{"formula": "Hf2ZrVN4", "sg": "Pmmm", "case": "at 6 GPa", "xc": "HISS", "magnetic moment [μB/atom]": 0.27}
{"formula": "NaGaW2O8", "sg": "P-3m1", "xc": "HSE06", "volume [Å³/atom]": 14.9}
{"formula": "TaTi5Co2", "sg": "P-4m2", "xc": "EAM (force field)", "remark": "doubtful: the cell is unstable against strain in DFT", "elastic constant C44 [GPa]": 16.51, "Poisson's ratio (Hill average)": 0.362, "longitudinal speed of sound in a polycrystal [km/s]": 4.958, "transverse speed of sound in a polycrystal [km/s]": 2.304, "elastic Debye temperature [K]": 304.7}
{"formula": "PtSe2", "sg": "R-3m", "xc": "rev-vdW-DF2", "volume [Å³/atom]": 22.8, "experiment": "PtSe2 (P-3m1): volume 20.18 Å³/atom (diffraction)"}
{"formula": "VWO5", "sg": "C2/c", "xc": "vdW-DF-cx", "remark": "doubtful: it includes the strain energy of another functional's geometry", "formation energy [eV/atom]": -2.37}
{"formula": "TaMo7", "sg": "P4/mmm", "case": "-0.8% uniaxial strain along [110]", "xc": "EAM (force field)", "energy relative to the unstrained cell [meV/atom]": 1.057, "uniaxial stress, positive in tension [GPa]": -2.678}
{"formula": "Al6AsS4", "sg": "Cmcm", "xc": "PBEsol", "lowest optical phonon at the zone centre (negative if imaginary) [cm⁻¹]": -42.95}
{"formula": "Co2In2SnSb", "sg": "R3m", "xc": "PBEsol", "lowest optical phonon at the zone centre (negative if imaginary) [cm⁻¹]": 78.92}